PBEsol run on monoclinic AlGaCu₂O₄ (space group C2/m) finished: E_form = -1.72 eV per atom
r2SCAN run on cubic PtMo₆Si (space group Pm3̄) (remark: doubtful: it includes the strain energy of another functional's geometry) finished: E_form = -0.23 eV per atom
PBEsol run on HfV3Se8 (space group P1) finished: E_form = -0.66 eV per atom
r2SCAN run on tetragonal NbHfCN (space group P4/mmm) (remark: doubtful: it includes the strain energy of another functional's geometry) finished: E_form = -1.33 eV per atom
PBEsol run on trigonal InBSb₂ (space group P3m1) finished: E_form = 0.45 eV per atom
r2SCAN run on cubic scandium dichloride (space group Fm3̄m) finished: E_form = -1.88 eV per atom
PBE run on rhombohedral Ta₂LiNaO₆ (space group R3) (remark: doubtful: it includes the strain energy of another functional's geometry) finished: E_form = -2.64 eV per atom
PBE+D3(BJ) run on trigonal TiTa₂Hf₂Se₁₀ (space group P3m1) finished: E_form = -1.05 eV per atom
PBE+D3 run on hexagonal GaNaSSe (space group P6̄m2) (remark: doubtful: it includes the strain energy of another functional's geometry) finished: E_form = -0.34 eV per atom
PET-MAD-S 1.6+D3(BJ) (machine-learned potential) run on orthorhombic Al₂Sc₂YN₅ (space group Imm2) finished: E_form = -1.74 eV per atom
r2SCAN run on triclinic Ag₂H₆SeSO₁₀ (space group P1) finished: E_form = -0.92 eV per atom
PBEsol run on orthorhombic Hf₂PbSrS₆ (space group Amm2) finished: E_form = -1.48 eV per atom
r2SCAN run on AgCoAsCl (space group R3m) (remark: doubtful: it includes the strain energy of another functional's geometry) finished: E_form = -0.19 eV per atom
MACE-MPA-0 (machine-learned potential) run on rhombohedral In₂PSb (space group R3̄m) finished: E_form = 0.02 eV per atom
LDA run on In3AlB2N6 (space group Cm) finished: E_form = -0.53 eV per atom
LDA run on tetragonal Hf₃Si₅C₈ (space group P4̄) finished: E_form = -0.05 eV per atom
SevenNet-l3i5 (machine-learned potential) run on tetragonal lanthanum silver oxysulfide (space group I4̄m2) finished: E_form = -1.53 eV per atom
MACE-MPA-0 (machine-learned potential) run on orthorhombic Pd₂Ru₃Ge₂Si₃ (space group Cmmm) finished: E_form = -0.31 eV per atom
LDA run on Mo2Se3Te (space group P-6m2), P3m1 order with 15% unlike pairs (remark: doubtful: it includes the strain energy of another functional's geometry) finished: E_form = -0.58 eV per atom
rev-vdW-DF2 run on alpha-Pb₃SO₆ finished: E_form = -1.48 eV per atom [experimental value: formation enthalpy -334.4 kcal/mol (298 K)]
revPBE+D3(BJ) run on trigonal Ga₂NSb (space group P3m1) finished: E_form = 0.20 eV per atom
PBEsol run on HfZrGe2O8 (space group I-4m2) finished: E_form = -2.69 eV per atom
SevenNet-0 (machine-learned potential) run on trigonal In₂YSc₃B₃N₉ (space group P31m) finished: E_form = -0.80 eV per atom
WC run on wurtzite lithium chloride finished: E_form = -1.86 eV per atom [experimental value: LiCl (Fm-3m): formation enthalpy -408.5 kJ/mol (compiled standard enthalpy)]